Computed values

At the HSE06@PBE level, trigonal ordered Cd0.25Zn0.75O (P3m1) shows a calculated minimum direct energy gap of 1.681 eV. Experimentally, Cd0.25Zn0.75O (alloy, P63mc) has a band gap of 2.46 eV (film, near-band-edge luminescence).
According to PET-OMat-S+D3(BJ) (machine-learned potential), orthorhombic perovskite TiBaO3 (+0.75% uniaxial strain along [001]) has a volume of 13.2 Å³ per atom. As measured, unstrained TiBaO3 (Amm2) has a volume of 12.87 Å³/atom (diffraction).
According to PBE, Al3InN4 (P-43m) (at 3 GPa) has a calculated minimum direct energy gap of 2.514 eV.
According to PBE, hexagonal ReMoS2Se2 (P-6m2) has an electronic DOS in a window of about ±0.2 eV centered on the Fermi energy of 0.379 states/eV per atom.
According to PET-OMat-S (machine-learned potential), tetragonal Sn2AuCu2Pd (I4mm) has an E_form of -0.18 eV/atom.
At the PET-OMat-S (machine-learned potential) level, InAl2N3 (P3m1) shows a volume of 12.3 Å³ per atom.
According to PBE, monoclinic Ti3HfSi2Ge2 (Pm) (+2% uniaxial strain along [100]) has a volume of 16.4 Å³ per atom.
At the rigid-ion Morse (force field) level, rhombohedral CoNiO2 (R-3m) (+0.75% biaxial strain in the (0001) plane) shows a strain energy E_s of 0.684 meV per atom and a direction-averaged in-plane stress σ_ip (positive for tension) of 1.087 GPa.
According to CHGNet 0.3.0 (machine-learned potential), 2H-CuAlO2 (P63/mmc) (-3% uniaxial strain along [0001]) has a min. optical phonon freq. at Γ (imag. as negative) of 41.27 cm⁻¹.
At the HSE03 level, a 2D form of Cr2F3Cl3 shows a total magnetic moment per atom of 0.75 μ_B/atom.
According to PBEsol, rhombohedral ordered RuGe0.25Si0.75 (R3) (+1.5% uniaxial strain along [0001]) has a volume of 13.3 Å³ per atom.
At the EAM (force field) level, B2 AlFe (+1.6% biaxial strain in the (001) plane) shows a min. optical phonon freq. at Γ (imag. as negative) of 256.5 cm⁻¹.
According to EAM (force field), Ni5Au2 (C2/m) has a K_0 of 135 GPa.
According to PBE, orthorhombic ordered W0.5Mo0.5O3 (Amm2) (at 6 GPa) has a largest O–ligand distance in the first coordination shell of 1.893 Å and a volume change of -4.342 %.
According to MACE-MPA-0 (machine-learned potential), trigonal Al2In4N5P (P3m1) has an E_form of -0.29 eV/atom.
According to SevenNet-l3i5 (machine-learned potential), Ti3V3Al2C4 (P-3m1) has a min. optical phonon freq. at Γ (imag. as negative) of 49.59 cm⁻¹.
According to PBEsol, D019 GaTi3 (-0.75% uniaxial strain along [11-20]) has a strain energy E_s of 0.253 meV per atom and a stress along the uniaxial loading direction (positive for tension) of -0.893 GPa.
According to PBE+U, monoclinic Ta2Fe2Zn2O9 (C2) has a lattice parameter a of 9.117 Å, a length of lattice vector b of 5.271 Å, a unit-cell edge length c of 14.48 Å and an angle between the a and c axes of the conventional cell of 90.80 deg.
At the PBE level, orthorhombic Te2Ta2O9 (Fdd2) (remark: doubtful) shows a hole eff. mass (directional harmonic avg.) of 1.483 m_0.
At the PBE level, monoclinic Sn3MgO4 (Cm) shows a Debye temperature Θ_D from the average sound velocity of 235.4 K.
According to Stillinger-Weber (force field), monoclinic CdZnSSe (Pm) (+1% uniaxial strain along [010]) has a volume of 23.8 Å³ per atom.
According to PET-OMat-S (machine-learned potential), SiSn (P63mc) (remark: without LO-TO splitting) has a top zone-centre optical mode of 334 cm⁻¹.
According to WC, orthorhombic HfSc2O5 (Cmc21) (-3.6% uniaxial strain along [100]) has a strain energy E_s of 10.96 meV per atom and a stress along the uniaxial loading direction (positive for tension) of -7.287 GPa.
According to PBE+U, Ag2Fe2Si2O7 (Ama2) has a total magnetic moment per atom of 0.00 μ_B/atom.
At the r2SCAN level, tetragonal Al3Ga2In2Sb7 (I-4m2) shows an electron effective mass m* of 0.06 m_0.
At the PBEsol level, orthorhombic VHfP2 (Imm2) shows a calculated electronic band gap of 0.00 eV.
According to rSCAN, tetragonal Ni2PtCo2Fe5 (P4mm) has a total magnetic moment per atom of 2.06 μ_B/atom.
At the LDA level, tetragonal PbSnO2 (P4mm) (-4.5% biaxial strain in the (001) plane) shows a volume of 17.4 Å³ per atom.
At the rVV10 level, trigonal GeV3C3Sn (P3m1) shows a calculated electronic band gap of 0.00 eV.
At the AM05+SOC level, KBi2 (Fd-3m) (remark: doubtful: it includes the strain energy of another functional's geometry) shows an E_form of -0.31 eV/atom.
According to LDA, TaMo5 (P2/m) (-1.5% uniaxial strain along [010]) has a largest Mo–ligand distance in the first coordination shell of 3.197 Å and a strain averaged over the two transverse directions of 0.503 %.
According to WC, ZrTa2VN4 (Cmmm) (at 3 GPa) has a calculated electronic band gap of 0.00 eV.